Calculated properties

* AgBiO₂ (P2₁/m): r2SCAN+rVV10 bulk modulus 53 GPa
* TlCu₂O₂ (Imma): r2SCAN meta-GGA bulk modulus 62 GPa
* Li4Ba3Bi4 (Immm): r2SCAN meta-GGA bulk modulus 30 GPa
* AgPS₃ (C2/m): r2SCAN+rVV10 bulk modulus 27 GPa
* HfTa₂Te₆ (C2/m): r2SCAN+rVV10 bulk modulus 31 GPa
* Fe₂CoAl (Immm): r2SCAN meta-GGA bulk modulus 158 GPa
* Hf2NbSi2 (P4/mbm): r2SCAN meta-GGA bulk modulus 168 GPa
* CuZnAuSiTe₄ (I4̄): r2SCAN+rVV10 bulk modulus 59 GPa
* MnPdSO₆ (P3̄1c): r2SCAN+U bulk modulus 151 GPa
* Cu₆AlGe (Pmm2): r2SCAN meta-GGA bulk modulus 148 GPa
* V₅Ge₂B (I4/mcm): r2SCAN meta-GGA bulk modulus 202 GPa
* V₆MnGa (Pm3̄): r2SCAN meta-GGA bulk modulus 167 GPa
* KSrNb₂O₆F (Ima2): r2SCAN meta-GGA bulk modulus 111 GPa
* 14H-SiC (P3m1): r2SCAN meta-GGA bulk modulus 228 GPa; vs measured: SiC (zinc-blende (B3, 3C), F-43m): bulk modulus 221 GPa (powder, 300 K, in situ synchrotron XRD)
* TaW₃ (Immm): r2SCAN+rVV10 bulk modulus 296 GPa
* Ba₅SbTe₂I₂ (C2/m): r2SCAN+rVV10 bulk modulus 29 GPa